{"compound": "C15 HfW2", "space_group": "Fd-3m", "method": "PBEsol", "mean density of states in a window of roughly ±0.2 eV centred on E_F [states/eV per atom]": 0.443}
{"compound": "Hg2Zn3Se4Te", "space_group": "R3m", "system": "at 2 GPa", "method": "PBEsol", "volume [Å3/atom]": 25.2}
{"compound": "FeB2", "space_group": "P6/mmm", "system": "on the lattice of AlB2", "method": "AM05", "mean density of states in a window of roughly ±0.2 eV centred on E_F [states/eV per atom]": 0.728, "average band velocity magnitude at E_F [10⁵ m/s]": 2.956, "spin polarization near E_F [%]": -2.25, "largest atomic spin magnetic moment [μB]": 2.568}
{"compound": "ZrNiGe", "space_group": "Pnma", "method": "PBEsol", "mean density of states in a window of roughly ±0.4 eV centred on E_F [states/eV per atom]": 0.482}
{"compound": "CuNb", "space_group": "Pm-3m", "method": "r2SCAN", "mean density of states in a window of roughly ±0.2 eV centred on E_F [states/eV per atom]": 0.552, "average band velocity magnitude at E_F [10⁵ m/s]": 4.104}
{"compound": "TiK2N2", "space_group": "P-3m1, trigonal", "system": "+1.2% (0001) biaxial strain", "method": "rev-vdW-DF2", "mean density of states in a window of roughly ±0.2 eV centred on E_F [states/eV per atom]": 0.469, "strain energy E_s [meV per atom]": 2.947, "average in-plane stress (tensile positive) [GPa]": 2.046}
{"compound": "cadmium zirconate", "space_group": "Pnma, orthorhombic", "method": "vdW-DF2", "volume [Å3/atom]": 13.7}
{"compound": "In7AgBa2", "space_group": "P-4m2, tetragonal", "method": "r2SCAN", "unit cell dimension a [Å]": 4.935, "unit cell dimension c [Å]": 12.04, "theoretical density [g cm⁻³]": 6.719, "avg. NN distance r_NN [Å]": 3.066}
{"compound": "MnPd5Si", "space_group": "P4/mmm", "system": "+3.6% biaxial strain in the (001) plane", "method": "PBEsol", "out-of-plane strain ε_⊥ for the (001) orientation [%]": -3.911}
{"compound": "C14H8N2Se3", "space_group": "Pca21, orthorhombic", "system": "under 4 GPa", "method": "rVV10", "volume [Å3/atom]": 10.3, "measured": "C14H8N2Se3 (Pca21) at ambient pressure: volume 12.67 Å³/atom (296 K, diffraction)"}
{"compound": "Ga3ZnAsTe4", "space_group": "P1, triclinic", "system": "fixed ZnIn3AsTe4 cell", "method": "AK13", "m_e* [mₑ]": 0.22}
{"compound": "Hg2Mg5Se7", "space_group": "R3m, rhombohedral", "method": "LDA", "calculated electronic band gap [eV]": 0.44}
{"compound": "Y2Cu2Al", "space_group": "Cmmm", "method": "PBEsol", "mean density of states in a window of roughly ±0.2 eV centred on E_F [states/eV per atom]": 0.744}
{"compound": "Ba3SSe2", "space_group": "Immm", "method": "HSE06", "ΔE_f [eV per atom]": -2.29}
{"compound": "WY6S12", "space_group": "R-3, rhombohedral", "method": "PET-OMAD-S (machine-learned potential)", "C44 [GPa]": 30.52, "Poisson's ratio (Voigt–Reuss–Hill average)": 0.318, "v_L (polycrystal) [km/s]": 4.792, "isotropic aggregate V_S [km/s]": 2.477, "θ_D^el [K]": 293.0}
{"compound": "Bi2LaO4Cl", "space_group": "P4/mmm, tetragonal", "system": "+1% (001) biaxial strain", "method": "TASK", "direction-averaged hole mass m_h (harmonic mean) [mₑ]": 1.222, "median energy of optical excitations [eV]": 7.831}